Crystal, Symmetry, Case, Theory, Remark, Result, experimental value
EuCd2Sb2, P-3m1, at 6 GPa, PET-OMat-S (machine-learned potential), -, volume per atom 27.1 Å3/atom, -
rhombohedral ordered Sc0.5In0.5N, R-3m, -4.5% uniaxial strain parallel to [0001], RPBE, -, E_strained − E_unstrained 23.98 meV atom⁻¹; uniaxial stress σ (positive in tension) -13.18 GPa, -
tetragonal ordered Ta0.5Nb0.5N, P4/mmm, -, PBE, -, ΔHf -0.92 eV per atom, -
tetragonal lanthanum lutetium aluminum oxide (LaLuAl2O6), I-42m, +2% uniaxial strain parallel to [110], PBE, -, avg. transverse strain εT -0.507 %, -
tetragonal lead hafnium zirconium oxide (Pb2HfZrO6), P4/mmm, at 16 GPa, LDA, doubtful, distance from zirconium to the furthest atom in its first coordination sphere 2.011 Å, -
cubic ordered Cd0.5Zn0.5S, F-43m, -, PBEsol, doubtful: it includes the strain energy of another functional's geometry, total-energy difference E − E(ordered P-4m2) 15.27 meV atom⁻¹, -
triclinic Mg2Zn2Si4P3N5, P1, "ε = +2% along [100], all other strain components zero", PBE, -, theoretical energy band gap 1.93 eV, -
K2NiF4-type Sr2MnO4, -, -, r2SCAN, -, unit cell dimension a 3.787 Å; cell length c 12.52 Å; mass per unit volume 5.443 g cm⁻³; average nearest-neighbor distance 2.084 Å; shortest O–neighbor distance in the first coordination shell 1.894 Å; distance from oxygen to the furthest atom in its first coordination sphere 1.942 Å, "a = 3.79, c = 12.43 Å (K2MgF4 type)"
trigonal GaB5N3P3, P3m1, -, rev-vdW-DF2, -, volume per atom 13.5 Å3/atom, -
cubic rubidium bromide (RbBr), Pm-3m, same cell size and shape as CsBr, GW (G0W0@LDA), -, theoretical min. direct gap 6.128 eV, "unstrained RbBr (rocksalt, Fm-3m): band gap 7.4 eV"
Zn4S3Se, Pm, -, r2SCAN, -, directionally averaged hole effective mass (harmonic mean) 0.451 m_e, -
In2PAs, Cm, -, GFN1-xTB (tight binding), -, volume per atom 27.3 Å3/atom, -
Nb2Cr2CN, P4mm, -, PET-OMat-S (machine-learned potential), -, B0 252 GPa, -
orthorhombic gallium aluminum nitride (GaAl2N3), C222, at 2.5 GPa, PBEsol, -, electron effective mass m* 0.38 m_e, -
orthorhombic FeS2, -, "biaxial ε∥ = -2%, (001) plane", r2SCAN, without LO-TO splitting, highest phonon wavenumber at q = 0 (without LO–TO splitting) 485 cm^-1, unstrained FeS2 (Pnnm): highest zone-centre phonon 455 cm⁻¹ (Raman scattering)
tetragonal lead tin oxide (PbSnO3), P4mm, -, PBEsol, -, minimum optical phonon frequency ω_min at the Γ point (imaginary modes negative) -63.26 cm^-1; one-third of the trace of the high-frequency dielectric tensor 5.921; polarization-averaged long-wavelength refractive index 2.433; linear birefringence (e-ray index minus o-ray index) -0.081, -
monoclinic Sn2Ge2SeTe3, Cm, -, PBE, -, shortest Ge–neighbor distance in the first coordination shell 2.860 Å; distance from germanium to the furthest atom in its first coordination sphere 3.344 Å, -
K2SeBr6, Fm-3m, +1% uniaxial strain along [110], PBE, -, E_strained − E_unstrained 0.119 meV atom⁻¹; uniaxial stress σ (positive in tension) 0.132 GPa, -
rhombohedral sodium tantalum niobium oxide (Na2TaNbO6), R3, +1% uniaxial strain parallel to [0001], HSE06@PBE, -, theoretical min. direct gap 4.597 eV, -
monoclinic W2Mo2S7Se, Pm, "ε = -3% along [010], all other strain components zero", HSE06@PBE, -, theoretical min. direct gap 1.709 eV, -
α-CsSnI3, Pm-3m, "ε = +2.4% along [111], all other strain components zero", PBEsol, -, theoretical min. direct gap 0.239 eV, -
trigonal yttrium lutetium aluminum oxide (YLuAl2O6), P-3m1, -, MACE-MPA-0+D3(BJ) (machine-learned potential), -, C44 142.9 GPa; isotropic Poisson ratio (VRH) 0.292; longitudinal sound velocity vl (polycrystalline) 7.000 km s⁻¹; isotropic aggregate VS 3.796 km s⁻¹; ΘD (elastic) 558.5 K, -
CrRuCoGa, P-43m, -, PBE, -, magnetic moment 0.52 μ_B/atom, -
2H-SiC, -, -, Tersoff (force field), -, B0 224 GPa, SiC (phase not stated): bulk modulus 213 GPa (ceramic)